DFT results

- alpha-ThSi2-type LaSi$_2$: r²SCAN formation energy per atom -0.70 eV/atom; vs experiment: formation enthalpy = -183 kJ/mol (298 K)
- ZrO2 in P42/nmc: BLYP cell parameter a 3.655 Å, lattice constant c 5.378 Å; vs experiment: a = 5.11 Å (tetragonal, face-centred fluorite-type cell)
- wurtzite CdS in P63mc: LAK volume per atom 26.5 Å^3/atom; vs experiment: volume = 25.12 Å³/atom (diffraction)
- orthorhombic CaSnO$_3$: r2SCAN+D3 cell parameter a 5.669 Å, b 7.869 Å, lattice constant c 5.494 Å; vs experiment: a = 3.93 Å (perovskite, cubic or pseudocubic cell, on the paper's own axes)
- tetragonal TlInSe$_2$ in No. 140: BEEF-vdW formation energy per atom -0.55 eV/atom
- GdPt in No. 62: PET-OMATPES (a learned potential that was trained on r2SCAN), at its own relaxed structure and not DFT's formation energy per atom -1.31 eV/atom; vs experiment: formation enthalpy = -218.6 kJ/mol (powder, direct synthesis calorimetry)
- C15 GdFe$_2$: rVV10 volume per atom 16.2 Å^3/atom
- KTaO$_3$ in No. 221: B3LYP C$_{33}$ 436 GPa, C$_{44}$ 107 GPa, C$_{66}$ 107 GPa; vs experiment: C44 = 109 GPa (at room temperature)
- α-SnS: PBE0 cell parameter a 11.392 Å, b 3.975 Å, lattice constant c 4.466 Å; vs experiment: a = 11.19, b = 3.98, c = 4.33 Å (295 K, synchrotron powder XRD, on the paper's own axes)
- LuCoC$_2$ in No. 38: optB86b-vdW magnetization M 0.00 μB per atom
- GdFe3(BO3)4 in R32: revPBE+D3 (remark: D3 may have made this false; in its own antiferromagnetic order) magnetization M 0.00 μB per atom
- calcite CaCO$_3$ in No. 167: LAK cell parameter a 5.010 Å, lattice constant c 16.973 Å; vs experiment: a = 4.99, c = 17 Å (calcite)
- chalcopyrite ZnSiP2 in I-42d: GGA-PBEsol optical permittivity ε$_{opt}$ 10.8; vs experiment: electronic permittivity = 9.6 (in the basal plane)
- ferroelectric LiTaO3 in R3c: BEEF-vdW cell parameter a 5.185 Å, lattice constant c 13.974 Å; vs experiment: a = 5.143, c = 13.756 Å (single crystal)
- diamond cubic Si in No. 227, single point on the r2SCAN geometry: CAM-B3LYP computed min. direct gap 6.02 eV; vs experiment: smallest direct gap = 3.4 eV (298 K, at Γ)
- Na2O in Fm-3m: AM05 cell parameter a 5.564 Å; vs experiment: a = 5.55 Å (fluorite, X-ray diffraction)
- gamma-CuBr in F-43m: OFR2 frequency of the q = 0 transverse optical mode 146 cm-1; vs experiment: zone-centre TO phonon = 127 cm⁻¹
- Ca4LaO(BO3)3 in Cm: r2SCANh K$_0$ 104 GPa
- NH4Cl in P-43m: r2SCANh volume per atom 9.4 Å^3/atom
- C40 VSi$_2$: BEEF-vdW volume per atom 12.7 Å^3/atom; vs experiment: volume = 12.82 Å³/atom (diffraction)
- orthorhombic LaScO$_3$: GGA-PBE computed min. direct gap 3.92 eV; vs experiment: band gap = 6.0 eV (onset of optical conductivity)
- Sn$_2$Ta$_2$O$_7$ in No. 227: B3LYP formation energy per atom -2.39 eV/atom
- Ba$_3$Bi$_2$TeO$_9$ in No. 165: r2SCAN, corrected for spin-orbit coupling formation energy per atom -2.03 eV/atom
- olivine Cd$_2$GeO$_4$: rVV10 computed band gap E$_g$ 0.85 eV; vs experiment: band gap = 3.15 eV (indirect)
- Ag$_2$WO$_4$ in No. 34: GGA-PBEsol volume per atom 13.3 Å^3/atom
- Bi$_2$MnTe$_4$ in No. 166: r2SCAN0 shear modulus (isotropic average) 14.5 GPa, polycrystalline elastic modulus E 36.1 GPa, ν (polycrystalline) 0.243, C$_{11}$ 68.4 GPa, C$_{12}$ 22.2 GPa, C$_{13}$ 10.8 GPa
- Na$_2$MnGe$_2$Se$_6$ in No. 140, geometry: r2SCAN-rVV10: PBE0 computed min. direct gap 3.08 eV
- Zn2PN3 in Cmc21, on the r2SCAN structure: G₀W₀@r2SCAN, plus r2SCAN's shift by spin-orbit coupling computed min. direct gap 5.23 eV
- β-LiAl in Fd-3m: GGA-PBE cell parameter a 6.355 Å; vs experiment: a = 6.37 Å (δ, cubic)
- Dy$_3$Ga$_5$O$_{12}$ garnet: RPBE formation energy per atom -2.36 eV/atom
- alpha-Cd$_3$P$_2$: HSE cell parameter a 8.798 Å; vs experiment: a = 8.746 Å (tetragonal, 300 K)
- rhombohedral S in No. 148: RPBE (remark: it relaxed far from the starting structure) cell parameter a 12.538 Å, lattice constant c 6.228 Å; vs experiment: a = 10.818, c = 4.28 Å (rhombohedral S6, hexagonal axes)